r2SCAN gives the CrMoC2(10-10) surface (space group P-3m1, no. 164) (7.3 Å thick layer) (remark: doubtful) a work function of 4.57 eV. PBEsol gives the Pt2Mo-type Ni2V(010) surface (7.0 Å thick layer) a work function of 4.61 eV. When the (110) surface of Cu (Fm-3m) is measured, the work function is 4.5 eV (single crystal, (110) face, angle-resolved photoemission). r2SCAN+rVV10 gives the fcc Cu(110) surface (6.3 Å thick layer) a work function of 4.42 eV. When NbN (phase not stated) is measured, the work function is 3.92 eV. PBEsol predicts that the WC-type NbN(11-20) surface (space group P-6m2, no. 187) (7.3 Å thick layer) has a work function of 4.12 eV. PBE+D3(BJ) gives a sheet of MoTaS4 (space group Pmmn, no. 59) (2-layer stack) a work function of 5.94 eV. WC predicts that the Ni2KSe2(100) surface (space group I4/mmm, no. 139) (3.9 Å thick layer) has a work function of 4.36 eV. revPBE predicts that the (0001) surface of Cu2Al3 (space group P-3m1) (5.1 Å film) has a work function of 4.26 eV. PBE+SOC predicts that a (11-20) film of Bi (about 9 Å thick, with Sn for the outermost Bi) has a work function of 3.96 eV. PBE predicts that the NiCoGeSi(100) surface (space group P2_1, no. 4) (4.5 Å thick layer) has a work function of 4.45 eV. As measured, Te (A8, P3121) has a work function of 4.76 eV (photoelectric). PBE gives the trigonal Te(0001) surface (space group P3_121, no. 152) (9.9 Å thick layer) a work function of 4.49 eV. PBE+D3(BJ) gives a sheet of TiSTe (space group P3m1, no. 156) (3-layer stack) (remark: doubtful) a work function of 4.58 eV. PBEsol gives the (10-10) surface of VTaC2 (space group R-3m) (3.5 Å film) a work function of 4.03 eV. r2SCAN+rVV10 predicts that a sheet of ReMoS3Se (space group Pm, no. 6) (number of layers: 1) (remark: doubtful) has a work function of 4.31 eV. PBE gives the PtZrSi2(100) surface (space group Pmn2_1, no. 31) (12.3 Å thick layer) a work function of 4.15 eV. r2SCAN+rVV10 gives a sheet of 1T-TiSe2 (5-layer stack) a work function of 5.50 eV. PBE+D3(BJ) predicts that a sheet of PbSiN2 (space group P3m1, no. 156) (2-layer stack) (remark: doubtful) has a work function of 5.92 eV. r2SCAN gives the cubic CoGe(001) surface (6.9 Å thick layer) a work function of 4.48 eV. PBEsol gives a (001) film of NiTiSi2 (~10 Å thick, indexed on the ordered crystal's axes, outermost Ti replaced by Ta) a work function of 4.13 eV. LDA gives a (110) film of HfC (about 14 Å thick, with Nb for the outermost Hf) a work function of 4.56 eV. PBE gives the (100) surface of Ta2AsP (space group Imm2) (10.1 Å film) a work function of 4.66 eV. PBE gives Cd substituting for Sb (5-fold site) in a sheet of Sb2S3 (12.5% Cd) (remark: doubtful) a work function of 5.46 eV. PBEsol predicts that the CrTi3N4(010) surface (space group C2/m, no. 12) (4.4 Å thick layer) has a work function of 3.69 eV. r2SCAN gives a (010) film of ordered NbAs1.5P0.5 (film thickness ~8 Å, plane indexed on the ordered lattice) a work function of 4.54 eV. Experimentally, ZrN (Fm-3m) has a work function of 3.9 eV. PBEsol predicts that the ZrN(10-10) surface (space group P6_3/mmc, no. 194) (5.5 Å thick layer) has a work function of 3.92 eV. PBE gives a sheet of ReMoS4 (space group Cm, no. 8) (3-layer stack) a work function of 4.40 eV. PBE predicts that the CoFeTaSc(110) surface (space group P4mm, no. 99) (6.5 Å thick layer) has a work function of 4.13 eV. PBEsol gives the Mg3Pd(111) surface (space group Pm-3m, no. 221) (12.0 Å thick layer) a work function of 4.07 eV. PBEsol gives the TaGe2Sb(11-20) surface (space group R3m, no. 160) (7.3 Å thick layer) a work function of 4.65 eV. As measured, BaFe2As2 (122-type iron arsenide, I4/mmm) has a work function of 1.8 eV ((001) face, photoemission spectroscopy). r2SCAN+rVV10 predicts that the (101) surface of tetragonal BaFe2As2 (space group I4/mmm) (11.4 Å film) (remark: doubtful) has a work function of 4.17 eV. PW91 predicts that the BiIn(001) surface (space group P4/nmm, no. 129) (14.6 Å thick layer) has a work function of 4.36 eV. r2SCAN gives a sheet of Sn2TaSSe5 (remark: doubtful) a work function of 5.71 eV. PBE predicts that the (10-10) surface of Ni6AuCu2Sn3 (space group P-3m1) (7.3 Å film) has a work function of 4.60 eV.